Na3PaF8 (I4/mmm): theory against experiment

Lattice constant c
- lab: 10.89 Å (tetragonal)
- lab: 10.848 Å (100 K, diffraction)
- lab: 10.97 Å
- calculated, DFT-PBEsol: 10.87 Å
- calculated, DFT-r2SCAN: 10.82 Å

Volume
- lab: 13.38 Å³/atom (100 K, diffraction)
- calculated, the RPA on the volume (on PBEsol's orbitals): 13.35 Å³/atom
- calculated, DFT-PBEsol: 13.47 Å³/atom
- calculated, SevenNet-l3i5 (machine-learned potential): 14.02 Å³/atom
- calculated, r²SCAN+rVV10: 12.99 Å³/atom
- calculated, DFT-r2SCAN: 13.25 Å³/atom

Lattice constant a
- lab: 5.493 Å
- lab: 5.441 Å (100 K, diffraction)
- calculated, DFT-r2SCAN: 5.422 Å
- calculated, DFT-PBEsol: 5.452 Å